Simulation summary

hybrid DFT (HSE06) run on Ge2SiN4 in I-42d, #122, -1% uniaxial strain along [001] finished: a-axis length = 6.731 angstrom, cell length c = 6.525 angstrom, density = 5.153 g/cm³, mean nearest-neighbor separation = 1.765 angstrom, minimum first-shell coordination distance d_min of Ge = 1.840 angstrom, d_max from Ge to its first coordination shell = 1.842 angstrom
DFT-PBEsol run on V3Mn2ReCo3Pt3 in P-1, #2, +0.75% biaxial strain in the (100) plane (remark: doubtful) finished: a-axis length = 5.151 angstrom, b = 5.264 angstrom, cell length c = 6.420 angstrom, density = 13.30 g/cm³, mean nearest-neighbor separation = 2.567 angstrom, minimum first-shell coordination distance d_min of Co = 2.556 angstrom
DFT (r2SCAN) run on Pd2CuGa in P4/mmm, #123, -1.6% biaxial strain in the (001) plane finished: a-axis length = 3.920 angstrom, cell length c = 3.543 angstrom, density = 10.56 g/cm³, mean nearest-neighbor separation = 2.642 angstrom, minimum first-shell coordination distance d_min of Pd = 2.642 angstrom, d_max from Pd to its first coordination shell = 2.772 angstrom
DFT (r2SCAN) run on Cd4ZnSTe4 in Cm, #8 finished: a-axis length = 14.81 angstrom, b = 4.477 angstrom, cell length c = 10.93 angstrom, density = 5.558 g/cm³, mean nearest-neighbor separation = 2.649 angstrom, β (conventional cell) = 119.3 deg
hybrid DFT (HSE06) run on Fr2AsOF5 in I4mm, at 1.5 GPa finished: a-axis length = 6.289 angstrom, cell length c = 9.520 angstrom, density = 5.574 g/cm³, mean nearest-neighbor separation = 2.077 angstrom, d_max from As to its first coordination shell = 1.802 angstrom, volumetric strain = -7.766 %
r²SCAN+rVV10 run on Ge4SiC5 in R3m, #160 finished: a-axis length = 3.023 angstrom, cell length c = 47.55 angstrom, density = 5.012 g/cm³, mean nearest-neighbor separation = 1.883 angstrom
hybrid DFT (HSE06) run on InGa6P7 in R3, #146 finished: a-axis length = 10.34 angstrom, cell length c = 9.572 angstrom, density = 4.219 g/cm³, mean nearest-neighbor separation = 2.375 angstrom
hybrid DFT (HSE06) run on AgCuAl2S4 in I-42m, +1.5% biaxial strain in the (001) plane finished: a-axis length = 5.373 angstrom, cell length c = 11.14 angstrom, density = 3.651 g/cm³, mean nearest-neighbor separation = 2.323 angstrom, minimum first-shell coordination distance d_min of Al = 2.286 angstrom, d_max from Al to its first coordination shell = 2.286 angstrom
DFT (r2SCAN) run on PdCu4 in P4_2/m, #84, +2.4% biaxial strain in the (001) plane finished: a-axis length = 5.978 angstrom, cell length c = 6.926 angstrom, density = 9.678 g/cm³, mean nearest-neighbor separation = 2.525 angstrom, minimum first-shell coordination distance d_min of Pd = 2.540 angstrom, d_max from Pd to its first coordination shell = 2.743 angstrom; vs expt.: unstrained PdCu4 (P42/m): a = 5.826, c = 7.328 Å (diffraction)
DFT (r2SCAN) run on Ta2NbRu3 in P4/mmm, #123, at 10 GPa finished: a-axis length = 3.028 angstrom, cell length c = 10.04 angstrom, density = 13.68 g/cm³, mean nearest-neighbor separation = 2.669 angstrom, minimum first-shell coordination distance d_min of Ru = 2.619 angstrom, d_max from Ru to its first coordination shell = 3.174 angstrom
hybrid DFT (HSE06) run on MgCdSe2 in P-4m2, #115 finished: a-axis length = 4.285 angstrom, cell length c = 6.021 angstrom, density = 4.426 g/cm³, mean nearest-neighbor separation = 2.600 angstrom
r²SCAN+D3(BJ) run on Hf2VS2Se4 in Cm, -1% biaxial strain in the (001) plane finished: a-axis length = 18.50 angstrom, b = 3.573 angstrom, cell length c = 6.081 angstrom, density = 6.509 g/cm³, mean nearest-neighbor separation = 2.525 angstrom, minimum first-shell coordination distance d_min of Se = 2.530 angstrom
DFT (r2SCAN) run on Ni3CuAl2 in P3m1, #156 finished: a-axis length = 2.635 angstrom, cell length c = 11.78 angstrom, density = 6.879 g/cm³, mean nearest-neighbor separation = 2.451 angstrom
DFT (r2SCAN) run on InGa6As5Sb2 in Imm2, #44 finished: a-axis length = 4.141 angstrom, b = 4.150 angstrom, cell length c = 41.09 angstrom, density = 5.415 g/cm³, mean nearest-neighbor separation = 2.521 angstrom
DFT (r2SCAN) run on BaSi7P10 in P1, #1 finished: a-axis length = 6.211 angstrom, b = 8.148 angstrom, cell length c = 8.196 angstrom, density = 2.880 g/cm³, mean nearest-neighbor separation = 2.294 angstrom; vs expt.: a = 6.154, b = 8.042, c = 8.14 Å (single crystal, single-crystal X-ray diffraction, on the paper's own axes)
r²SCAN+rVV10 run on PbSnS2 in Amm2, -0.5% biaxial strain in the (001) plane finished: a-axis length = 4.126 angstrom, b = 4.081 angstrom, cell length c = 11.68 angstrom, density = 6.588 g/cm³, mean nearest-neighbor separation = 2.640 angstrom, minimum first-shell coordination distance d_min of S = 2.525 angstrom; vs expt.: unstrained PbSnS2 (teallite, Pnma): density 6.36 g/cm³
DFT (r2SCAN) run on MgHgCdS3 in P3m1, #156 finished: a-axis length = 4.123 angstrom, cell length c = 20.14 angstrom, density = 4.857 g/cm³, mean nearest-neighbor separation = 2.501 angstrom
hybrid DFT (HSE06) run on Ba3SrO4 in Amm2, #38 finished: a-axis length = 4.246 angstrom, b = 9.979 angstrom, cell length c = 9.796 angstrom, density = 4.510 g/cm³, mean nearest-neighbor separation = 2.487 angstrom
HSE06+D3 run on C10H10O4S2 in P-1, #2 finished: a-axis length = 5.505 angstrom, b = 6.822 angstrom, cell length c = 7.563 angstrom, density = 1.645 g/cm³, mean nearest-neighbor separation = 1.172 angstrom; vs expt.: a = 5.563, b = 6.931, c = 7.617 Å (single crystal, 296 K, single-crystal X-ray diffraction, on the paper's own axes)
DFT (r2SCAN) run on Fe4Co2SiGe in P-4m2 finished: a-axis length = 3.979 angstrom, cell length c = 5.630 angstrom, density = 8.232 g/cm³, mean nearest-neighbor separation = 2.428 angstrom, minimum first-shell coordination distance d_min of Fe = 2.419 angstrom, d_max from Fe to its first coordination shell = 2.873 angstrom
DFT (r2SCAN) run on SnGe4SiN8 in Pm finished: a-axis length = 8.098 angstrom, b = 3.108 angstrom, cell length c = 8.148 angstrom, density = 5.124 g/cm³, mean nearest-neighbor separation = 1.817 angstrom, β (conventional cell) = 119.8 deg
PBE+U run on TlPVO4 in C2/c finished: a-axis length = 6.421 angstrom, b = 7.794 angstrom, cell length c = 18.05 angstrom, β (conventional cell) = 93.60 deg
DFT-PBEsol run on Cr3Zn3O8 in R-3m, #166, spins parallel finished: a-axis length = 5.883 angstrom, cell length c = 14.40 angstrom, density = 5.540 g/cm³, mean nearest-neighbor separation = 1.963 angstrom
DFT (r2SCAN) run on SnGe2Si2 in Imm2, #44 finished: a-axis length = 4.060 angstrom, b = 4.064 angstrom, cell length c = 28.91 angstrom, density = 4.458 g/cm³, mean nearest-neighbor separation = 2.462 angstrom, minimum first-shell coordination distance d_min of Si = 2.406 angstrom
hybrid DFT (HSE06) run on Ga5NPAs3 in Cm, #8, at 8 GPa finished: a-axis length = 12.35 angstrom, b = 3.729 angstrom, cell length c = 9.122 angstrom, density = 5.663 g/cm³, mean nearest-neighbor separation = 2.184 angstrom, minimum first-shell coordination distance d_min of N = 1.935 angstrom
DFT (r2SCAN) run on V5Te4 in I4/m, #87 (remark: doubtful) finished: a-axis length = 10.24 angstrom, cell length c = 3.954 angstrom, density = 6.121 g/cm³, mean nearest-neighbor separation = 2.805 angstrom, minimum first-shell coordination distance d_min of V = 2.799 angstrom, d_max from V to its first coordination shell = 2.906 angstrom
DFT (r2SCAN) run on Lu4Ge3 in I-43d, at 1.5 GPa finished: a-axis length = 8.547 angstrom, density = 9.763 g/cm³, mean nearest-neighbor separation = 2.812 angstrom, mean Lu-site bond distance (CN = 9) = 3.087 angstrom
r²SCAN+D3(BJ) run on C18H8N4O2 in C2/m, #12 finished: a-axis length = 10.34 angstrom, b = 15.96 angstrom, cell length c = 3.719 angstrom, density = 1.694 g/cm³, mean nearest-neighbor separation = 1.201 angstrom, β (conventional cell) = 94.09 deg; vs expt.: a = 10.591, b = 16.035, c = 3.802 Å (296 K, X-ray diffraction, on the paper's own axes)
DFT (r2SCAN) run on Sc4GeTe3 in Cmmm, #65, Cmmm order finished: a-axis length = 8.281 angstrom, b = 11.64 angstrom, cell length c = 4.080 angstrom, density = 5.364 g/cm³, mean nearest-neighbor separation = 2.806 angstrom
DFT (r2SCAN) run on minium (red lead), -1.2% uniaxial strain along [110] finished: a-axis length = 8.859 angstrom, cell length c = 6.664 angstrom, density = 8.708 g/cm³, mean nearest-neighbor separation = 2.193 angstrom, minimum first-shell coordination distance d_min of Pb = 2.145 angstrom, d_max from Pb to its first coordination shell = 2.338 angstrom; vs expt.: unstrained Pb3O4 (minium, P42/mbc): a = 8.82, c = 6.59 Å, density 8.79 g/cm³
DFT (r2SCAN) run on Mn3Pt12Cu in P4/mmm, #123 finished: a-axis length = 3.896 angstrom, cell length c = 15.60 angstrom, density = 18.02 g/cm³, mean nearest-neighbor separation = 2.748 angstrom
DFT (r2SCAN) run on Ru6In5P in Immm, #71 finished: a-axis length = 4.444 angstrom, b = 6.392 angstrom, cell length c = 13.31 angstrom, density = 10.64 g/cm³, mean nearest-neighbor separation = 2.615 angstrom